* monoclinic Sr₂ZrIrO₆ (C2/m): PBEsol volume 12.9 Å3/atom
* trigonal ScGe₂BiTe₅ (P3m1): r2SCAN+rVV10 volume 29.7 Å3/atom
* Rh, under biaxial strain of +1% in the (110) plane: HISS volume 13.6 Å3/atom; vs lab value: unstrained Rh (Fm-3m): volume 13.75 Å³/atom (diffraction)
* Ge6Se5Te (C2/m), -1% biaxial strain in the (010) plane: r2SCAN volume 23.1 Å3/atom
* trigonal Fe₅In (P3̄m1): MS-PBEl volume 13.0 Å3/atom
* 9R-ZnS (R3m): HISS volume 19.6 Å3/atom; vs lab value: ZnS (16-layer polytype, P63mc): volume 19.78 Å³/atom (diffraction)
* orthorhombic ordered InGaSn₀.₅Ge₀.₅Te₃ (Amm2): HSE06 volume 28.6 Å3/atom
* monoclinic CsCr₅Se₈ (C2/m), external pressure of 2 GPa: r2SCAN volume 21.6 Å3/atom
* rhombohedral Sc₂InSe (R3m): optB88-vdW volume 22.9 Å3/atom
* orthorhombic Nb₃Ti₄Ge₄ (Immm): SevenNet-l3i5 (machine-learned potential) volume 17.1 Å3/atom
* cubic MgSrCaFeO₆ (F4̄3m): PET-OMat-S (machine-learned potential) volume 13.0 Å3/atom
* Ni9Al2Si (P4/mmm), at 1.5 GPa: PBEsol volume 10.6 Å3/atom